How well do first-principles methods describe Ca3Ga4O9 (Cmm2)?

### Volume
| source | value | notes |
|---|---|---|
| HSE06 | 13.42 Å³/atom | calculated |
| r2SCAN+rVV10 | 13.16 Å³/atom | calculated |
| r2SCAN | 13.31 Å³/atom | calculated |
| r2SCAN0 | 13.14 Å³/atom | calculated |
| lab | 13.39 Å³/atom | diffraction |